Calculated properties

Task: estimate the r²SCAN result for orthorhombic Cu3AsTe4 (Pmn2_1) (+0.75% biaxial strain in the (001) plane).
Answer: cell volume per atom 26.7 Å³/atom

Task: estimate the r²SCAN result for rhombohedral In2Al5As4P3 (R3m).
Answer: cell volume per atom 23.3 Å³/atom

Q: What does GGA-PBEsol give for tetragonal Ca2Ir4InSi3 (P-4m2)?
A: The cell volume per atom is 17.5 Å³/atom.

Task: estimate the GGA-PBEsol result for PbCd2ZnSe4 (P1).
Answer: cell volume per atom 27.0 Å³/atom

Q: What does LDA give for hexagonal tin disulfide (P-6m2)?
A: The cell volume per atom is 21.8 Å³/atom.

Q: What does r2SCAN+rVV10 give for orthorhombic potassium aluminate (+1.6% biaxial strain in the (001) plane)?
A: The cell volume per atom is 14.3 Å³/atom.
In the lab, unstrained KAlO2 (Pbca) shows a volume of 14.35 Å³/atom (diffraction).

Q: What does GGA-PBEsol give for La3LuSc2O9 (P3m1)?
A: The cell volume per atom is 13.7 Å³/atom.

Q: What does r²SCAN give for tetragonal Ta6Mo (I4/mmm) (at 6 GPa)?
A: The cell volume per atom is 17.2 Å³/atom.

Task: estimate the r²SCAN result for monoclinic silver aluminum telluride (Cm).
Answer: cell volume per atom 31.2 Å³/atom
In experiments on AgAlTe2 (I-42d), the volume is 29.31 Å³/atom (diffraction).

Task: estimate the GGA-PBEsol result for monoclinic Ba3Sr2ZnO6 (C2).
Answer: cell volume per atom 17.9 Å³/atom

Task: estimate the GGA-PBEsol result for monoclinic Sc4GeSe3 (P2/c) (-3% biaxial strain in the (001) plane).
Answer: cell volume per atom 19.2 Å³/atom

Task: estimate the Stillinger-Weber (force field) result for cinnabar cadmium telluride.
Answer: cell volume per atom 32.5 Å³/atom
When CdTe (F-43m) is measured, the volume is 34.01 Å³/atom (diffraction).

Q: What does HSE give for rhombohedral BaLa2SnO6 (R-3)?
A: The cell volume per atom is 16.9 Å³/atom.

Q: What does r2SCAN+D3(BJ) give for monoclinic In2Te2ClBr (Cm)?
A: The cell volume per atom is 34.5 Å³/atom.

Q: What does GGA-PBEsol give for tetragonal Rh3Ni5 (I-4m2)?
A: The cell volume per atom is 11.7 Å³/atom.

Q: What does GGA-PBEsol give for tetragonal La4Ni6Au2SiGe7 (I-42m)?
A: The cell volume per atom is 17.3 Å³/atom.

Task: estimate the PET-OMAD-S (machine-learned potential) result for trigonal BaW2O6 (P-31m).
Answer: cell volume per atom 15.2 Å³/atom

Q: What does rSCAN give for rhombohedral Hf3In2 (R-3m) (at 1 GPa)?
A: The cell volume per atom is 21.4 Å³/atom.

Q: What does HSE06+D3(BJ) give for monoclinic C10H10Cl4N2Pt (C2/m) (at 1 GPa)?
A: The cell volume per atom is 10.9 Å³/atom.
In the lab, C10H10Cl4N2Pt (C2/m) at ambient pressure shows a volume of 11.74 Å³/atom (173 K, diffraction).

Q: What does r²SCAN give for orthorhombic LuAlTa2N4O2 (Fmm2)?
A: The cell volume per atom is 12.3 Å³/atom.

Task: estimate the MACE-MPA-0+D3(BJ) (machine-learned potential) result for rhombohedral ytterbium oxychloride (R-3m).
Answer: cell volume per atom 20.8 Å³/atom

Q: What does r2SCAN+rVV10 give for C2H6Cl5TaSe (Cmc21)?
A: The cell volume per atom is 17.0 Å³/atom.

Q: What does EAM (force field) give for tetragonal Ti5WCo4 (P4/mmm)?
A: The cell volume per atom is 14.8 Å³/atom.

Task: estimate the r²SCAN result for monoclinic YScO4 (Cm) (-0.5% biaxial strain in the (001) plane).
Answer: cell volume per atom 11.7 Å³/atom